DFT results

We ran DFT-PBEsol on NiSi (space group Pmmn) (+1.5% uniaxial strain along [010]) and found that its a-axis length is 2.924 Å, its b lattice parameter is 3.313 Å, its lattice constant c is 4.675 Å, its density is 6.365 g/cm3, its ⟨d_NN⟩ is 2.332 Å and its distance from silicon to the closest atom in its first coordination shell is 2.332 Å. Experimentally, NiSi (Pmmn) has a = 3.027 Å (powder XRD, on the paper's own axes). Experimentally, unstrained NiSi (orthorhombic, Pnma) has a density of 5.97 g/cm³ (calculated from X-ray lattice constants). When PtPdNi2Si4 (space group No. 6) (-3.6% biaxial strain parallel to (010)) is calculated with LDA+SOC, the DOS within ~0.2 eV of E_F is 0.320 states/eV per atom. We ran DFT-PBEsol on ZrNiSi2 (space group No. 25) and found that its density is 5.795 g/cm3, its ⟨d_NN⟩ is 2.436 Å, its a-axis length is 3.737 Å, its b lattice parameter is 12.77 Å, its lattice constant c is 4.949 Å and its mean first-shell distance at the Zr site is 2.889 Å. When Na2Ag3Cl5 (space group C2/m) (-2% biaxial strain in the (100) plane) is calculated with DFT-PBEsol, the a-axis length is 13.16 Å, the b lattice parameter is 3.847 Å, the lattice constant c is 9.220 Å, the density is 4.426 g/cm3, the ⟨d_NN⟩ is 2.719 Å and the distance from sodium to the closest atom in its first coordination shell is 2.744 Å. We ran HSE06@PBE on stishovite (SiO2) (pressurized to 8 GPa) and found that its calculated band-gap energy is 7.89 eV. When SiO2 (P42/mnm) at ambient pressure is measured, the optical gap is 8.75 eV (single crystal, 290 K, optical absorption threshold). We ran DFT-PBE on V6SiAs (space group No. 200) (under uniaxial strain of -0.5% in the [001] direction) and found that its DOS within ~0.2 eV of E_F is 1.055 states/eV per atom, its E_strained − E_unstrained is 0.243 meV per atom and its σ_uniaxial (tensile > 0) is -1.279 GPa. We ran DFT-PBE on ordered Li0.5Na0.5Cl0.5Br0.5 (space group No. 160) and found that its a-axis length is 3.953 Å, its lattice constant c is 19.57 Å, its density is 2.734 g/cm3, its ⟨d_NN⟩ is 2.745 Å, its distance from chlorine to the closest atom in its first coordination shell is 2.706 Å and its maximum first-shell bond length around chlorine is 2.817 Å. When 4H-SiC (-2.4% biaxial strain parallel to (0001)) is calculated with PET-OMat-S+D3(BJ) (machine-learned potential), the E_strained − E_unstrained is 23.42 meV per atom and the avg. in-plane stress (+ = tension) is -15.83 GPa. When ordered MoS1.25Se0.75 (space group No. 156) is calculated with DFT (LDA), the harmonic mean of the directional hole effective masses is 0.956 m_e. When GeBi2Te4 (space group No. 160) (-1.5% biaxial strain parallel to (0001)) is calculated with r2SCAN+rVV10, the volume per atom is 32.2 Å^3/atom. When unstrained GeBi2Te4 (R-3m) is measured, the volume is 29.61 Å³/atom (diffraction). We ran MACE-MPA-0 (machine-learned potential) on MgZn2O3 (space group No. 156) (at the lattice parameters of CdZn2O3) and found that its second-order elastic constant C44 is 36.51 GPa, its VRH Poisson's ratio is 0.234, its v_L (polycrystal) is 5.457 km s⁻¹, its shear sound speed (polycrystalline) is 3.215 km s⁻¹ and its Debye temperature derived from elastic moduli is 441.9 K. When ordered GaSe0.75S0.25 (space group No. 156) is calculated with HSE06@PBE, the calculated band-gap energy is 1.68 eV. We ran PW91 on a nanosheet of Bi2GaSbTe6 and found that its E_vac − E_CBM is 4.85 eV. We ran DFT-PBEsol on Cd2SnGeAs4 (space group P1) and found that its DOS within ~0.4 eV of E_F is 0.184 states/eV per atom and its total-energy difference E − E(ordered I-4) is 51.60 meV per atom. We ran vdW-DF on AlB3As4 (space group Imm2) (remark: doubtful: it includes the strain energy of another functional's geometry) and found that its formation energy from the elements is 0.26 eV per atom. We ran DFT (LDA) on talmessite (Ca2MgH4As2O10) and found that its effective mass of electrons is 0.46 m_e. We ran PBE+D3(BJ) on In2PI (space group No. 156) (pressurized to 1.5 GPa) and found that its DOS within ~0.4 eV of E_F is 0.212 states/eV per atom. We ran GFN1-xTB (tight binding) on zinc blende GaAs (space group No. 216) (-2% biaxial strain parallel to (001)) (remark: without LO-TO splitting) and found that its highest-frequency Γ mode without LO–TO splitting is 222 1/cm. Experimentally, unstrained GaAs (F-43m) has a highest zone-centre phonon of 268.2 cm⁻¹ (far-infrared ellipsometry). We ran DFT (LDA) on ordered Ge0.75Si0.25 (space group No. 156) and found that its volume per atom is 21.8 Å^3/atom. When hexagonal CrSi2 is calculated with DFT-r2SCAN, the calculated direct gap E_g,dir is 0.786 eV. In the lab, CrSi2 (P6422) shows a smallest direct gap of 0.67 eV (optical absorption). When AuGaTe2 (space group No. 156) is calculated with RPBE, the calculated band-gap energy is 0.00 eV. When L21 TmAg2In is calculated with DFT-PBEsol, the B_0 is 76 GPa. We ran DFT-PBE on a nanosheet of ReSTe and found that its DOS within ~0.2 eV of E_F is 0.741 states/eV per atom. We ran DFT-PBEsol on ordered Pt2Ge0.25Si0.75 (space group No. 10) ((001) biaxial strain, ε_∥ = +1%, ε_⊥ = 0) and found that its ⟨d_NN⟩ is 2.467 Å, its distance from silicon to the closest atom in its first coordination shell is 2.444 Å and its maximum first-shell bond length around silicon is 2.503 Å. When Mg2ZrTiO6 (space group P4/mmm) is calculated with DFT-PBEsol (remark: doubtful), the harmonic mean of the directional hole effective masses is 1.668 m_e. When CdHg6Se3Te4 (space group No. 160) is calculated with PET-OMat-S (machine-learned potential), the volume per atom is 34.2 Å^3/atom. When CaCuOS (space group No. 47) (pressurized to 15 GPa) is calculated with DFT-PBE, the average Fermi velocity is 5.903 10⁵ m/s. When Ti2O3 (space group No. 167) is calculated with DFT-r2SCAN (remark: doubtful), the DOS within ~0.2 eV of E_F is 0.270 states/eV per atom. We ran DFT-PBEsol on ordered Mg0.25Zn0.75O (space group No. 156) (remark: without LO-TO splitting) and found that its highest-frequency Γ mode without LO–TO splitting is 587 1/cm. We ran DFT-PBEsol on AlTaO4 (space group No. 36) and found that its volume per atom is 11.9 Å^3/atom. Measurements on AlTaO4 (C2/m) find a volume of 11.73 Å³/atom (diffraction). When PbZnZr2O6 (space group No. 123) is calculated with MACE-MPA-0 (machine-learned potential), the volume per atom is 14.5 Å^3/atom. When Li2PtOsO6 (space group No. 148) ((0001) biaxial strain, ε_∥ = -3%, ε_⊥ = 0) is calculated with DFT-PBE (remark: doubtful), the E_strained − E_unstrained is 21.63 meV per atom.